GaFeCu₂O₄ (P3̄m1) / r2SCAN+U / V/N: 11.1 A^3/atom
C24H18N6 (P-1) / r2SCAN+rVV10 / V/N: 9.6 A^3/atom [measured: volume = 10.20 Å³/atom (298 K, diffraction)]
La₂OBr₃ (C2/m) / r2SCAN+rVV10 / V/N: 28.1 A^3/atom
ZnCeRbSe₃ (Cmcm) / r2SCAN+rVV10 / V/N: 29.9 A^3/atom
Cd₃CeCs₂F₁₂ (R3̄m) / DFT (r2SCAN) / V/N: 21.3 A^3/atom
IrBa₄ (Fdd2) / DFT (r2SCAN) / V/N: 51.7 A^3/atom
SbO(PO4) (Fddd) / DFT (r2SCAN) / V/N: 12.3 A^3/atom [measured: SbO(PO4) (C2/c): volume = 12.35 Å³/atom (diffraction)]
V₂CaAs₂ (I4/mmm) / DFT (r2SCAN) / V/N: 19.1 A^3/atom